Simulation summary

[rVV10] Ge2SSe (space group P21/m), sheet, 1 layer: ionization energy = 4.87 eV; vs experiment: Ge2SSe (alloy, Pnma): ionisation energy 5.6 eV (XPS)
[HSE06@PBE] ordered Ga1.5Al0.5O3 (space group Cm, No. 8): calculated widest gap near the Fermi level = 4.198 eV, calculated gap between filled and empty levels = 4.198 eV; vs experiment: Ga1.5Al0.5O3 (alloy, monoclinic beta, C2/m): band gap 5.15 eV (film, XPS energy loss onset)